Simulation summary

When a neutral Bi vacancy in NaLi2LaBi2 in C2/m (24-atom cell) is calculated with SCAN+rVV10, the total spin magnetic moment of the cell is 1 μB and the maximum atom-resolved spin moment is 0.116 μB.
We ran DFT-PBEsol on Cu substituting for Co (site 1 of 2) in Al2Co2RhIrTi2 in P-4m2, #115 (1 out of 8) and found that its ΔE_sub is 0.55 eV.
We ran r2SCAN+D3(BJ) on BiLuO2 in R-3m, #166 (remark: doubtful: it includes the strain energy of another functional's geometry) and found that its enthalpy of formation is -2.63 eV/atom.
When the (010) surface of TaNbMoP3 in Cm (4.9 Å film) is calculated with DFT-r2SCAN, the surface energy γ is 2.28 J/m^2.
We ran rVV10 on Hg substituting for Ag in Sn2AuCu2Ag in C2/c, #15 (1 out of 6) and found that its density of states within about 0.4 eV of the Fermi energy is 0.332 states/eV per atom.
When Pb substituting for Ag (next to 10 Ag and 2 Sn) in SnAg5 in R32, #155 (1 out of 20) is calculated with DFT-r2SCAN, the unit-cell edge length a is 5.176 Å, the cell length c is 14.56 Å, the average nearest-neighbor distance at the 12-coordinate dopant site is 3.069 Å and the relative change in volume per atom is 3.144 %.
When Sr2SnRuO6 in C2/m is calculated with DFT-r2SCAN, the mean Sn–neighbor distance (6 nearest neighbors) is 2.054 Å and the mean Ru–neighbor distance (6 nearest neighbors) is 2.006 Å.
When ZnCa4Sr3 (110) in P4/mmm, #123 (thickness t = 8.2 Å) is calculated with DFT-HSE06, the density of states within about 0.2 eV of the Fermi energy is 0.997 states/eV per atom.
When TaKO3 in Pm-3m, #221 is calculated with DFT-HSE06, the average volume per atom is 12.7 Å3/atom. Experimentally, it has a volume of 12.69 Å³/atom (298 K, diffraction).
When N substituting for O in LiBi3O4At2 in C2 (1 in 12) is calculated with MS-PBEl, the theoretical largest eigenvalue gap in the neighborhood of the Fermi level is 1.134 eV and the theoretical gap between the highest occupied and lowest unoccupied levels is 0.000 eV.
When Cr2Zr2HfN5 (010) in C2/m, #12 (thickness t = 8.9 Å) is calculated with DFT-r2SCAN, the net magnetic moment μ is 0.62 μB/atom.
We ran DFT-r2SCAN on the (11-20) surface of CsRbY2Se4 in P-6m2 (6.3 Å film) and found that its surface energy γ is 0.61 J/m^2.
When Y8Sb3PTe4 in R-3m, #166 is calculated with DFT (LDA), the density of states within about 0.4 eV of the Fermi energy is 0.402 states/eV per atom.
When neutral Sn on the Mg site (5-fold site) in Sn2Mg2Sr in P4/nmm, #129 (supercell size: 30 atoms, reference: pure elements) is calculated with MACE-MPA-0 (machine-learned potential), the formation energy is 0.62 eV.
When the (110) surface of Pt5PdZn4 in P4/mmm (7.9 Å film) is calculated with DFT-r2SCAN, the average distance from each atom to its closest neighbor is 2.617 Å, the film thickness measured between the outermost atomic centers is 6.241 Å and the minimum distance between any two atoms is 2.545 Å.
We ran rev-vdW-DF2 on Rh5Ti2Si in Pbam, #55 (remark: doubtful: it includes the strain energy of another functional's geometry) and found that its enthalpy of formation is -0.87 eV/atom.
We ran DFT-PBEsol on the (110) surface of WIr2In in P4/mmm (16.1 Å film) and found that its surface energy γ is 2.35 J/m^2.
When In substituting for Zn in ordered Cd0.75Zn0.25Se in P-43m, #215 (1 out of 4) is calculated with DFT-HSE06, the theoretical largest eigenvalue gap in the neighborhood of the Fermi level is 1.404 eV and the theoretical gap between the highest occupied and lowest unoccupied levels is 0.000 eV.
We ran DFT-r2SCAN on HfScMg (100) in P4/nmm, #129 (thickness t = 11.1 Å) and found that its surface energy γ is 1.42 J/m^2.
When a neutral O interstitial in Ba2ZnN2 in I4/mmm (25-atom cell) is calculated with DFT-r2SCAN, the total spin magnetic moment of the cell is 2 μB and the maximum atom-resolved spin moment is 0.265 μB.
When a neutral missing Se atom (4-fold site) in KRbSe5 in Cm, #8 (supercell size: 28 atoms, reference: pure elements) is calculated with vdW-DF-cx (remark: doubtful: it includes the strain energy of another functional's geometry), the formation energy is 1.25 eV.
When a neutral Pt vacancy (site 3 of 3) in Pt5Ag3 in Cm (32-atom cell) is calculated with DFT-PBEsol, the density of states within about 0.4 eV of the Fermi energy is 0.766 states/eV per atom.
When Li2Rb2STe in P4mm, #99 is calculated with vdW-DF-cx, the average volume per atom is 27.5 Å3/atom.
We ran BLYP on In substituting for Pd (next to 4 Pd, 3 Zn and 4 Zr) in AlZnPd4Zr2 in P-3m1, #164 (1 out of 16) and found that its density of states within about 0.4 eV of the Fermi energy is 0.603 states/eV per atom.